{"formula": "MgCdSSe", "sg": "R3m", "case": "-1.2% uniaxial strain along [0001]", "xc": "PET-OMat-S (machine-learned potential)", "V/N [Å^3/atom]": 26.3}
{"formula": "HfTiO4", "sg": "P-4m2", "xc": "SevenNet-l3i5 (machine-learned potential)", "V/N [Å^3/atom]": 10.7}
{"formula": "Ni5Cu3Al4", "sg": "P3m1, #156", "xc": "MACE-MPA-0 (machine-learned potential)", "V/N [Å^3/atom]": 11.9}
{"formula": "Ni2CuSn", "sg": "F-43m, #216", "case": "at 3 GPa", "xc": "LDA", "V/N [Å^3/atom]": 12.3, "lab value": "Ni2CuSn (Fm-3m) at ambient pressure: volume 13.05 Å³/atom (diffraction)"}
{"formula": "SiGe", "sg": "P3m1, #156", "case": "at 1 GPa", "xc": "GFN1-xTB (tight binding)", "V/N [Å^3/atom]": 22.8}
{"formula": "CsGaO2", "sg": "Fd-3m", "case": "at 5 GPa", "xc": "GGA-PBEsol", "V/N [Å^3/atom]": 17.6}
{"formula": "Si2GeC", "sg": "Cm, #8", "case": "+1% uniaxial strain along [010]", "xc": "GGA-PBEsol", "V/N [Å^3/atom]": 15.1}
{"formula": "ClF3", "sg": "Cmc2_1, #36", "xc": "rev-vdW-DF2", "remark": "doubtful", "V/N [Å^3/atom]": 15.2, "lab value": "ClF3 (P21/c): volume 16.09 Å³/atom (diffraction)"}
{"formula": "Ga2PAs", "sg": "Pmn21", "case": "+1.6% uniaxial strain along [010]", "xc": "GFN1-xTB (tight binding)", "V/N [Å^3/atom]": 23.4}
{"formula": "KCu3VS4", "sg": "P-43m, #215", "xc": "optB86b-vdW", "V/N [Å^3/atom]": 21.2}
{"formula": "Ni4SiGe3", "sg": "Pm, #6", "xc": "GGA-PBEsol", "V/N [Å^3/atom]": 12.8}
{"formula": "Mo2GaC MAX phase", "sg": "P6_3/mmc, #194", "case": "-2.4% biaxial strain in the (11-20) plane", "xc": "r²SCAN", "V/N [Å^3/atom]": 13.0}
{"formula": "MgCdSn2O6", "sg": "R3, #146", "case": "at 3 GPa", "xc": "GGA-PBE", "V/N [Å^3/atom]": 12.3}
{"formula": "PdCu5", "sg": "C2/m, #12", "case": "-0.8% biaxial strain in the (010) plane", "xc": "PET-OMAD-S (machine-learned potential)", "V/N [Å^3/atom]": 11.9}
{"formula": "NbGeO4", "sg": "P2/c, #13", "xc": "GGA-PBE", "V/N [Å^3/atom]": 10.9}
{"formula": "CdO", "sg": "Fm-3m", "xc": "GGA-PBEsol", "V/N [Å^3/atom]": 13.1, "lab value": "volume 12.94 Å³/atom (diffraction)"}
{"formula": "Fe2PtPd9", "sg": "P4/mmm, #123", "xc": "GGA-PBE", "V/N [Å^3/atom]": 14.9}
{"formula": "Cd6S5Se", "sg": "Cm", "case": "+3% biaxial strain in the (001) plane", "xc": "RPBE", "V/N [Å^3/atom]": 28.6}
{"formula": "PdPtGe", "sg": "Pm, #6", "case": "-0.8% biaxial strain in the (010) plane", "xc": "GGA-PBE", "V/N [Å^3/atom]": 15.6}
{"formula": "Ti3VO8", "sg": "Immm, #71", "xc": "SevenNet-l3i5 (machine-learned potential)", "V/N [Å^3/atom]": 10.6}
{"formula": "MgZn4S5", "sg": "I-4, #82", "xc": "GGA-PBEsol", "V/N [Å^3/atom]": 19.9}
{"formula": "ZnS", "sg": "P3m1", "case": "-1.2% biaxial strain in the (0001) plane", "xc": "Stillinger-Weber (force field)", "V/N [Å^3/atom]": 19.6, "lab value": "unstrained ZnS (16-layer polytype, P63mc): volume 19.78 Å³/atom (diffraction)"}
{"formula": "VCr3Si4", "sg": "R3, #146", "case": "+2.4% biaxial strain in the (0001) plane", "xc": "LDA", "V/N [Å^3/atom]": 12.2}
{"formula": "SnGe5Se6", "sg": "Pm, #6", "xc": "PET-OMat-S (machine-learned potential)", "V/N [Å^3/atom]": 24.8}
{"formula": "In3Ga2AlP6", "sg": "Cm", "xc": "r²SCAN", "V/N [Å^3/atom]": 23.0}
{"formula": "Ga7Te10", "sg": "R32, #155", "case": "-2.4% uniaxial strain along [1-100]", "xc": "r²SCAN", "V/N [Å^3/atom]": 32.1, "lab value": "unstrained Ga7Te10 (R32): volume 31.10 Å³/atom (diffraction)"}
{"formula": "MoAs", "sg": "P6_3/mmc, #194", "xc": "SevenNet-0 (machine-learned potential)", "V/N [Å^3/atom]": 16.5}
{"formula": "AgAl", "sg": "R-3m, #166", "case": "+2.4% uniaxial strain along [0001]", "xc": "SevenNet-0 (machine-learned potential)", "V/N [Å^3/atom]": 17.0}
{"formula": "Cs3KRb2Cl3Br3", "sg": "Cmm2", "case": "+3.6% biaxial strain in the (010) plane", "xc": "PET-OMat-S (machine-learned potential)", "V/N [Å^3/atom]": 38.1}
{"formula": "InAsNi2O6", "sg": "R3, #146", "xc": "CHGNet 0.3.0 (machine-learned potential)", "V/N [Å^3/atom]": 10.7}
{"formula": "orthorhombic MnNiGe", "sg": "Pnma", "case": "+1.2% uniaxial strain along [010]", "xc": "PET-OMat-S (machine-learned potential)", "V/N [Å^3/atom]": 13.1}
{"formula": "Sc4GaAl3N8", "sg": "Pm, #6", "xc": "GGA-PBEsol", "V/N [Å^3/atom]": 10.0}